Calculated properties

crystal; symmetry; method; remark; result; lab value
LaInGa; P6_3/mmc, hexagonal; r²SCAN; -; B_0 62 GPa; -
CdGeN2; Pna2_1, orthorhombic; r²SCAN; -; total magnetic moment per atom 0.00 μ_B/atom; -
TaNb4Se4; I4/m; r²SCAN+rVV10; -; "crystallographic density D_x 8.57 g/cm^3; E_coh 5.93 eV/atom; total DOS at the Fermi energy 0.453 per eV per atom"; -
Mn2SiO6; P4_2/mnm, tetragonal; r²SCAN; -; total magnetic moment per atom 0.00 μ_B/atom; -
elpasolite K2LiAlF6; -; r²SCAN+rVV10; -; total magnetic moment per atom 0.00 μ_B/atom; -
inverse trirutile Mn2TeO6; P4_2/mnm, tetragonal; r²SCAN+rVV10; -; "largest site-resolved magnetic moment 3.31 μB; μ_0M 0.00 T; energy by which FM order is favored over the best competing order -36 meV per magnetic atom"; -
Na4LiAu3O4; Pmn2_1, orthorhombic; r²SCAN; -; total magnetic moment per atom 0.00 μ_B/atom; -
CuFeF6; P-31c, trigonal; r²SCAN+U; -; "crystallographic density D_x 4.27 g/cm^3; ΔE vs. competing phases 12 meV atom⁻¹"; -
MoAlB MAB phase; Cmcm; r²SCAN; -; "modulus of rigidity 154 GPa; elastic modulus 377 GPa"; shear modulus 151.2 GPa (layered orthorhombic MoAlB, ceramic, 300 K, resonant ultrasound spectroscopy), Young's modulus 372.9 GPa (layered orthorhombic MoAlB, ceramic, 300 K, resonant ultrasound spectroscopy)
Gd3HCO2; R-3m, rhombohedral; r²SCAN; -; enthalpy of formation -2.03 eV/atom; -
K2TiBr6; Fm-3m; r²SCAN; -; calculated min. direct gap 1.71 eV; -
Ni8Te; I4/mmm; r²SCAN+rVV10; -; enthalpy of formation 0.06 eV/atom; -
Ti2AgN; P63/mmc; r²SCAN; -; "crystallographic density D_x 6.68 g/cm^3; ΔE vs. competing phases 76 meV atom⁻¹; E_coh 5.27 eV/atom; total DOS at the Fermi energy 0.30 per eV per atom"; -
Ca2FeO3Br; P4/nmm, tetragonal; r²SCAN+U; -; "largest site-resolved magnetic moment 3.76 μB; μ_0M 0.00 T; energy by which FM order is favored over the best competing order -219 meV per magnetic atom"; -
FeTiI4; P-3m1; r²SCAN+U; -; "largest site-resolved magnetic moment 3.65 μB; μ_0M 0.00 T; energy by which FM order is favored over the best competing order -5 meV per magnetic atom"; -
LaRh2O6; P-31m, trigonal; r²SCAN; -; total magnetic moment per atom 0.00 μ_B/atom; -
VBO4; I4_1/amd, tetragonal; r²SCAN; -; enthalpy of formation -2.34 eV/atom; -
LaCoBr; P-3m1, trigonal; r²SCAN; the magnetic order is undecided; "largest site-resolved magnetic moment 1.73 μB; μ_0M 0.15 T; absolute DOS spin polarization at E_F 30 %; energy by which FM order is favored over the best competing order 0.0 meV per magnetic atom"; -
EuIrAl2; Cmcm, orthorhombic; r²SCAN+U, with Eu²⁺ and U = 5 eV; -; "lowest empty 4f level in r2SCAN+U 8.9 eV; energy position of the topmost occupied 4f state from r²SCAN+U -1.3 eV"; -
AcSCl; Pnma, orthorhombic; r²SCAN; -; enthalpy of formation -2.69 eV/atom; -
KNi2F5; C2/m, monoclinic; r²SCAN+rVV10; -; "crystallographic density D_x 4.25 g/cm^3; ΔE vs. competing phases 96 meV atom⁻¹; E_coh 4.33 eV/atom"; -
ZrBr; P2_1/m, monoclinic; GGA-PBE; -; "crystallographic density D_x 5.56 g/cm^3; ΔE vs. competing phases 193 meV atom⁻¹; E_coh 4.61 eV/atom; total DOS at the Fermi energy 0.48 per eV per atom"; -
NaSeO3; P21/m; r²SCAN; -; "crystallographic density D_x 3.10 g/cm^3; ΔE vs. competing phases 48 meV atom⁻¹; E_coh 3.63 eV/atom"; -
Pt2HfAl; P6_3/mmc, hexagonal; r²SCAN; -; "crystallographic density D_x 14.06 g/cm^3; E_coh 6.26 eV/atom; total DOS at the Fermi energy 0.17 per eV per atom"; -